First-principles data

When Zr3V2Zn (space group P4/mmm) (lattice fixed to that of Zr3Ti2Zn) is calculated with BEEF-vdW, the lowest zone-center optical phonon frequency (negative if imaginary) is 45.97 cm-1.
We ran SevenNet-l3i5 (machine-learned potential) on MnSnO3 (space group R-3) (on the lattice of MgSnO3) and found that its lowest zone-center optical phonon frequency (negative if imaginary) is 127.8 cm-1.
When Mg7CdO8 (space group R-3m) (lattice fixed to that of Mg7ZnO8) is calculated with r2SCAN, the calculated minimum direct band gap is 3.405 eV.
We ran r²SCAN+D4 on Ga2Al2PAs3 (space group Fmm2) (-0.75% equibiaxial strain in (001)) and found that its ε(0) is 11.2.
When MgIrGa (space group I4mm) (+2% equibiaxial strain in (001)) is calculated with r2SCAN (remark: doubtful), the maximum first-shell bond length around gallium is 3.227 Å.
Measurements on RuGe (P213) find a band gap of 0.15 eV (B20 cubic, ceramic, electrical resistivity). We ran B3PW91 on FeSi-type RuGe (remark: doubtful) and found that its calculated electronic band gap is 1.00 eV.
When FeCo2Zn (space group Fm-3m) is calculated with PBEsol, the lowest zone-center optical phonon frequency (negative if imaginary) is 219.8 cm-1.
When ZnGeN2 (space group R-3m) is calculated with PBEsol, the enthalpy of formation is 0.09 eV atom⁻¹.
When Cs2BaCl4 (space group I4/mmm) is calculated with r2SCAN, the conduction-band effective mass is 0.47 m₀.
We ran RPA@r²SCAN on RuNiSi2 (space group Cm) and found that its enthalpy of formation is -0.43 eV atom⁻¹.
We ran LDA on Pd3FeZn2 (space group P4/mmm) and found that its DOS near EF (about ±0.2 eV) is 0.455 states/eV per atom, its spin polarisation in the vicinity of the Fermi level is -45.40 % and its maximum local spin moment is 2.828 μ_B.
When MAX-phase Nb2GaC is calculated with mBEEF, the DOS near EF (about ±0.2 eV) is 0.420 states/eV per atom.
When In3B2NAs4 (space group R3m) is calculated with vdW-DF-cx, the DOS near EF (about ±0.2 eV) is 0.151 states/eV per atom.
When Mg2H2O3 (space group P-3m1) (-1% axial strain in the [11-20] direction) is calculated with DD-r²SCANH, the calculated minimum direct band gap is 8.122 eV.
When W2Ru3Ir3 (space group Amm2) is calculated with SCAN+rVV10, the volume is 13.8 Å³ per atom.
We ran PBEsol on CdHg5S2Se4 (space group P1) (+0.5% equibiaxial strain in (001)) and found that its strain energy per atom is 0.319 meV/atom and its average in-plane stress (tensile positive) is 0.369 GPa.
When NaLiTe (space group P4/nmm) is calculated with PET-OMAD-S (machine-learned potential), the elastic tensor component C44 is 14.77 GPa, the Poisson's ratio (Hill) is 0.245, the speed of sound (longitudinal, polycrystalline) is 3.472 km/s, the transverse wave speed cT in a polycrystalline solid is 2.017 km/s and the Debye temperature from elastic constants is 229.6 K.
When AlIn2Ga2As5 (space group Cm) is calculated with HISS, the volume is 24.5 Å³ per atom.
We ran PBEsol on CaInFeF6 (space group P312) (remark: doubtful) and found that its c-axis length is 5.493 Å.
When Mg2Zn3Se4Te (space group R3m) is calculated with PBEsol, the B0 is 53 GPa.
We ran vdW-DF2 on Sr3Zn (space group P4/mmm) and found that its calculated electronic band gap is 0.00 eV.
When Cd2GeSiN4 (space group I-4) is calculated with GAM, the enthalpy of formation is -0.02 eV atom⁻¹.
We ran PET-OMat-S (machine-learned potential) on NbAl2Mn3 (space group P4/mmm) (lattice fixed to that of HfAl2Mn3) (remark: doubtful: it relaxed to a cell whose proportions differ from the given one's by over 8%) and found that its lowest zone-center optical phonon frequency (negative if imaginary) is 122.0 cm-1.
We ran PET-OMat-S (machine-learned potential) on In4GaN2Sb3 (space group R3m) and found that its volume is 26.1 Å³ per atom.